{"formula": "wurtzite ZnS", "sg": "P63mc", "xc": "PBE0@PBE", "calculated smallest direct gap [eV]": 3.955, "observed": "band gap 3.91 eV (2H, 2 K, gap at Gamma)"}
{"formula": "4H-GeC", "case": "(0001) in-plane biaxial strain of +1%", "xc": "GW (G₀W₀@PBE)", "calculated smallest direct gap [eV]": 3.785}
{"formula": "MnPS3", "sg": "C2/m", "case": "(001) in-plane biaxial strain of +1.6%", "xc": "rev-vdW-DF2", "calculated smallest direct gap [eV]": 1.120, "observed": "unstrained MnPS3 (C2/m): band gap 3.0 eV"}
{"formula": "ordered Sc0.25Al0.75N", "sg": "Pm-3m", "case": "at 8 GPa", "xc": "PBE0", "calculated smallest direct gap [eV]": 4.112}
{"formula": "InGa5P6", "sg": "Cm", "xc": "r2SCAN", "calculated smallest direct gap [eV]": 1.728}
{"formula": "NaBaF3", "sg": "Pm-3m", "xc": "PBEsol", "calculated smallest direct gap [eV]": 6.064}
{"formula": "ordered Ga0.5Al0.5N", "sg": "R3m", "xc": "PBEsol+D3(BJ)", "calculated smallest direct gap [eV]": 2.841}
{"formula": "h-BN", "sg": "P63/mmc", "case": "uniaxial strain ε = -0.8% along [11-20]", "xc": "revPBE", "remark": "doubtful: the cell may not be fully relaxed", "calculated smallest direct gap [eV]": 3.534, "observed": "BN (hexagonal (h-BN), P63/mmc): smallest direct gap 6.4 eV (film, 300 K, photocurrent spectroscopy)"}
{"formula": "LiInSeTe", "sg": "I212121", "xc": "GLLB-SC", "calculated smallest direct gap [eV]": 2.575}
{"formula": "ordered K1.5Li0.5O", "sg": "Pn-3m", "case": "at 4 GPa", "xc": "HSE06", "calculated smallest direct gap [eV]": 3.246}
{"formula": "cubic perovskite CaSnO3", "sg": "Pm-3m", "case": "at 10 GPa", "xc": "HSE06@PBE", "calculated smallest direct gap [eV]": 5.379}
{"formula": "fluorite-type BaCl2", "case": "uniaxial ε_[001] = +1.5%, ε_⊥ = 0", "xc": "LDA", "calculated smallest direct gap [eV]": 5.288}
{"formula": "ordered CdS0.75Se0.25", "sg": "Cm", "case": "at 2 GPa", "xc": "HSE06@PBE", "calculated smallest direct gap [eV]": 1.813}
{"formula": "SnSSe", "sg": "Cc", "case": "uniaxial strain ε = -1.6% along [010]", "xc": "PBE0", "calculated smallest direct gap [eV]": 3.161}
{"formula": "InBNP", "sg": "P3m1", "case": "in the unit cell of GaBNP", "xc": "PBE", "calculated smallest direct gap [eV]": 0.311}
{"formula": "SnGeSi2O8", "sg": "P1", "case": "-3% biaxial strain in the (001) plane", "xc": "HSE06@PBE", "calculated smallest direct gap [eV]": 5.061}